Computed values

La2BiO2 (I4/mmm) by AM05 => density of states within about 0.4 eV of the Fermi level 0.171 states/eV per atom
Ti2Zr2MoC5 (R3m), point defect Hf_Zr (site 1 of 2), 1/8 substitution by r2SCAN => density of states within about 0.4 eV of the Fermi level 0.241 states/eV per atom
Ta5VCN5 (P3m1) by HISS => density of states within about 0.4 eV of the Fermi level 0.194 states/eV per atom
C15 NbCr2 (Fd-3m), Bi substituting for Cr, 1 in 16 by r²SCAN+rVV10 => density of states within about 0.4 eV of the Fermi level 0.929 states/eV per atom
ordered Be2Hf0.5Zr0.5 (C2/m) by LDA => density of states within about 0.4 eV of the Fermi level 0.653 states/eV per atom
Nb4ZnSi (P4/mcc), neutral point defect Zn_Si, supercell size: 24 atoms by PBEsol => density of states within about 0.4 eV of the Fermi level 0.706 states/eV per atom
γ′-Ni3Al (Pm-3m) by PBEsol+SOC => density of states within about 0.4 eV of the Fermi level 0.978 states/eV per atom, largest spin moment on one atom 0.237 μB, largest orbital moment on one atom, in size 0.015 μB; vs lab value: ordered moment 0.075 μB (cubic Cu3Au type (L1_2), for Ni, magnetisation)
Hf2GaC (R-3m) by r2SCAN => density of states within about 0.4 eV of the Fermi level 0.280 states/eV per atom
TiAl3 (I4/mmm), point defect Pt_Al (site 4 of 5), Pt doping level: 8.33% by mBEEF => density of states within about 0.4 eV of the Fermi level 0.501 states/eV per atom
LaMn2BSi2 (P4/mmm), point defect Ga_Si, 1/8 substitution by r²SCAN+rVV10 => density of states within about 0.4 eV of the Fermi level 0.341 states/eV per atom, spin polarisation near the Fermi level -5.97 %, net spin moment of the cell 21.43 μB, largest spin moment on one atom 2.844 μB
Y2Co2Zn (P4/mbm), neutral Y-on-Zn antisite, 30-atom cell by PBEsol => density of states within about 0.4 eV of the Fermi level 0.927 states/eV per atom
MgCuSnS4 (Imma), point defect Sb_Mg, 1/4 substitution by WC => density of states within about 0.4 eV of the Fermi level 0.410 states/eV per atom
MgHf2In3 (P4/mmm), point defect Hg_In (next to 4 Hf, 4 In and 4 Mg), Hg doping level: 16.7% by WC => density of states within about 0.4 eV of the Fermi level 0.548 states/eV per atom
HfMoZr4N6 (Pm) by rev-vdW-DF2 (remark: doubtful: the average over energy may be far from the value at the Fermi level itself, and can even change the other way) => density of states within about 0.4 eV of the Fermi level 0.334 states/eV per atom
Mo2GaC MAX phase (P63/mmc), Cu substituting for Ga, 1 in 8 by HSE06 => density of states within about 0.4 eV of the Fermi level 0.411 states/eV per atom
Ca2CuGa3Al4 (C222), point defect In_Ga (5-fold site), 1/9 substitution by LDA => density of states within about 0.4 eV of the Fermi level 0.282 states/eV per atom
LaAuGa2Al4 (P4/mmm), Hg substituting for Au, 12.5% Hg by HSE06 (remark: doubtful) => density of states within about 0.4 eV of the Fermi level 0.249 states/eV per atom
Au2AgIn2Sn (P-4m2), neutral point defect In_Ag, supercell size: 24 atoms by HISS (remark: doubtful) => density of states within about 0.4 eV of the Fermi level 0.275 states/eV per atom
La3Pt2CuIn3 (P31m), point defect Sr_La, 1/9 substitution by HISS => density of states within about 0.4 eV of the Fermi level 0.439 states/eV per atom
Zr11TaCo2Ga4 (Amm2) by r²SCAN+SOC => density of states within about 0.4 eV of the Fermi level 0.988 states/eV per atom
Sn3Si3CGe5 (Cm) by EV93 => density of states within about 0.4 eV of the Fermi level 0.036 states/eV per atom
V3Fe (Pm-3n), Cr substituting for Fe, 1 in 8 by HSE12s => density of states within about 0.4 eV of the Fermi level 0.603 states/eV per atom
Y3Fe7Co2 (C2/m), point defect Pt_Co, 1/6 substitution by r2SCAN => density of states within about 0.4 eV of the Fermi level 0.717 states/eV per atom, spin polarisation near the Fermi level -55.14 %, net spin moment of the cell 53.86 μB, largest spin moment on one atom 2.767 μB
Ra2ScWO6 (Fm-3m) by BEEF-vdW => density of states within about 0.4 eV of the Fermi level 0.291 states/eV per atom